demicheleite-(I) (bismuth sulfoiodide) (Pnma, no. 62) / rVV10 / V/N 31.9 A^3/atom; vs measured: volume 29.62 Å³/atom (diffraction)
SrGa2S4 (Fddd) / r2SCAN+rVV10 / V/N 23.2 A^3/atom
α-tin monoselenide / vdW-DF2 / ΔE_f -0.49 eV per atom; vs measured: formation enthalpy -89.96 kJ/mol
Ta3N5 (Cmcm) / BLYP (remark: the highest of several in any direction) / ω_LO(q → 0) 897 cm-1
matlockite-type barium chloride fluoride (P4/nmm, no. 129) / PBE0 / calculated minimum direct energy gap 7.59 eV
calcite-type iron carbonate / GGA-PBE / a-axis lattice constant 4.715 Å / c 15.469 Å; vs measured: a = 4.69, c = 15.3 Å (siderite)
cubic SrF2 (Fm-3m) / SCAN / ΔE_f -4.25 eV per atom; vs measured: formation enthalpy -290.9 kcal/mol (CaF2 type, 298 K)
tetragonal BTO / PBE0 / calculated VBM–CBM gap 4.11 eV; vs measured: band gap 3.55 eV (polycrystal, optical band gap)
trimanganese tetraoxide (I41/amd, no. 141) / GGA-PBE / a-axis lattice constant 5.756 Å / c 9.574 Å; vs measured: a = 5.763, c = 9.456 Å (diffraction)
In4(P2S6)3 (P21/c, no. 14) / HSE06+D3 / calculated minimum direct energy gap 2.79 eV
iron oxychloride (Pmmn, no. 59) / HSE / V/N 18.4 A^3/atom; vs measured: volume 16.47 Å³/atom (diffraction)
calcite calcium carbonate (R-3c, no. 167) / HSE06+D3 / high-frequency relative permittivity 2.55; vs measured: electronic permittivity 2.63 (in the basal plane, infrared reflectance)
chalcopyrite copper indium telluride / LAK / calculated minimum direct energy gap 0.39 eV; vs measured: band gap 0.95 eV (chalcopyrite, 298 K)
rocksalt lead selenide (Fm-3m, no. 225) / OFR2 / TO(Γ) frequency 49.4 cm-1; vs measured: zone-centre TO phonon 44 cm⁻¹ (300 K)
BaHgSe2 (Pmc21), on the r2SCAN+rVV10 structure / CAM-B3LYP / calculated minimum direct energy gap 3.99 eV; vs measured: band gap 1.56 eV (optical diffuse reflectance spectroscopy)
α-sodium molybdate / r2SCANh / V/N 13.2 A^3/atom; vs measured: volume 13.50 Å³/atom (298 K, diffraction)
D024 TiPd3 (P63/mmc, no. 194) / PBE0 / a-axis lattice constant 5.497 Å / c 8.970 Å; vs measured: a = 5.489, c = 8.964 Å (DO24)
tellurium tetraiodide (I41/amd, no. 141) / optB88-vdW / calculated minimum direct energy gap 1.38 eV
Tl2TeI6 (P21/c, no. 14) / vdW-DF2 / V/N 46.2 A^3/atom; vs measured: volume 40.12 Å³/atom (diffraction)
calcite-type zinc carbonate / BLYP / V/N 10.1 A^3/atom; vs measured: volume 9.39 Å³/atom (diffraction)
eskolaite (chromium(III) oxide) / BEEF-vdW (remark: without LO-TO splitting) / highest Γ-point phonon frequency 606 cm-1
Mg3Al2Si3O12 (Ia-3d, no. 230) / vdW-DF2 (remark: without LO-TO splitting) / highest Γ-point phonon frequency 993 cm-1
ThO2 (Fm-3m) / revTPSS / a-axis lattice constant 5.595 Å; vs measured: a = 5.6 Å
K2CuIn3Se6 (C2/c, no. 15) / rVV10 / ΔE_f -0.73 eV per atom